DFT results

r2SCAN meta-GGA run on CsK2ScP2O8 [P-3m1], neutral H interstitial, 28-atom cell finished: largest local magnetic moment (spin contribution) = 0.387 μB
WC run on Rb2VF4 [I4/mmm, No. 139] finished: largest local magnetic moment (spin contribution) = 2.524 μB
HSE06 hybrid DFT run on Rh2O3(II)-type aluminium oxide, Te(Al), 12.5% Te substitution (remark: doubtful) finished: largest local magnetic moment (spin contribution) = 0.210 μB
HSE06 hybrid DFT run on FeCuO3 [R-3, No. 148] (remark: not the ground state) finished: largest local magnetic moment (spin contribution) = 1.353 μB
r2SCAN+rVV10 run on CsCuF3(100) surface [P4/mbm, No. 127], film thickness 12.9 Å finished: largest local magnetic moment (spin contribution) = 0.774 μB
DFT (PBEsol) run on Sr2LaNbN4 [Pmn21, No. 31], neutral V(Nb), 32-atom supercell (remark: doubtful: differences from other cells or methods may come from unequal k-meshes, smearings or other settings) finished: largest local magnetic moment (spin contribution) = 1.167 μB
r2SCAN meta-GGA run on Ba3HfSn2O9 [P-3m1, No. 164], In(Sn), substitution level 1/6 finished: largest local magnetic moment (spin contribution) = 0.064 μB
DFT (PBEsol) run on cubic BaFeO3 [Pm-3m], As substituting for Fe, 1 in 7 (remark: doubtful: the result may have an error that comes from the set-up or the analysis) finished: largest local magnetic moment (spin contribution) = 2.837 μB
r2SCAN meta-GGA run on Cs2LiCoC6N6 [Fm-3m, No. 225], neutral C(i), 32-atom supercell (remark: doubtful: two programs disagree under PBEsol) finished: largest local magnetic moment (spin contribution) = 1.460 μB
DFT-LDA run on Cs2IrOCl5 [Cmcm] finished: largest local magnetic moment (spin contribution) = 0.913 μB
r2SCAN meta-GGA run on europium(II) hydride [Pnma, No. 62] finished: largest local magnetic moment (spin contribution) = 6.524 μB
BEEF-vdW run on BaMoF6 [R-3m, No. 166] finished: largest local magnetic moment (spin contribution) = 1.715 μB
DFT (PBEsol) run on Mg2VO3 [C2/m, No. 12] finished: largest local magnetic moment (spin contribution) = 2.005 μB
LAK run on potassium chromite [C2/m, No. 12], Pt(Cr), substitution level 1/8 finished: largest local magnetic moment (spin contribution) = 2.862 μB
PBEsol+U+SOC run on CsGdTe4 [P4/nbm, No. 125] finished: largest local magnetic moment (spin contribution) = 6.870 μB, magnitude of the largest atomic orbital magnetic moment = 0.002 μB
DD-RSH-CAM run on wurtzite cadmium selenide [P63mc, No. 186], Ti(Cd), 5.56% Ti substitution finished: largest local magnetic moment (spin contribution) = 1.624 μB
DFT (PBEsol) run on SrTi2O5 [C2], neutral Ti vacancy (site 3 of 3), 48-atom cell finished: largest local magnetic moment (spin contribution) = 0.738 μB
AK13 run on Mn2CoAl [F-43m] finished: largest local magnetic moment (spin contribution) = 3.683 μB
optB88-vdW run on Sr8RuIrO12 [R-3] (remark: doubtful: the smearing may have much effect on the result) finished: largest local magnetic moment (spin contribution) = 1.583 μB
r2SCAN+D3(BJ) run on Ga3AlSe2S2 [P3m1, No. 156], neutral V(Al), 32-atom supercell finished: largest local magnetic moment (spin contribution) = 0.075 μB
DFT (PBEsol) run on BaAgCrTe3(010) surface [P21/m, No. 11], film thickness 8.5 Å finished: largest local magnetic moment (spin contribution) = 3.119 μB
AM05+U+SOC run on cesium hexabromouranate(IV) [Fm-3m, No. 225] finished: largest local magnetic moment (spin contribution) = 1.491 μB, magnitude of the largest atomic orbital magnetic moment = 3.741 μB
r2SCAN meta-GGA run on UCrO4(001) surface [P21/c, No. 14], film thickness 10.7 Å (remark: doubtful) finished: largest local magnetic moment (spin contribution) = 2.839 μB
TASK run on CsAcS2 [R3m, No. 160], neutral Ac(Cs), 28-atom supercell finished: largest local magnetic moment (spin contribution) = 0.399 μB
r2SCAN+D3(BJ)-ATM run on molybdenum dioxide [Fm-3m, No. 225] finished: largest local magnetic moment (spin contribution) = 1.453 μB
HSE06 hybrid DFT run on Rh9Co2Zn [P4/mmm, No. 123], neutral O(i), 48-atom supercell finished: largest local magnetic moment (spin contribution) = 2.452 μB
MS1 run on nickel aluminum oxide [Imma, No. 74] finished: largest local magnetic moment (spin contribution) = 1.668 μB
SOGGA run on MgLa2MnO6 [R-3, No. 148] finished: largest local magnetic moment (spin contribution) = 2.661 μB
r2SCAN+rVV10 run on SrVSi2O7 [Cmcm, No. 63] finished: largest local magnetic moment (spin contribution) = 0.781 μB
MS1 run on Ba2ScBiO6 [Fm-3m, No. 225], Hf(Bi), substitution level 1/4 finished: largest local magnetic moment (spin contribution) = 0.099 μB
HSE06 hybrid DFT run on FeCo2PdN [P2/m] finished: largest local magnetic moment (spin contribution) = 3.226 μB
HSEsol run on CuCr2O4 [Fd-3m] (remark: doubtful) finished: largest local magnetic moment (spin contribution) = 2.861 μB; vs experiment: CuCr2O4 (Fddd): ordered moment 2.61 μB (for Cr, 2 K, neutron powder diffraction)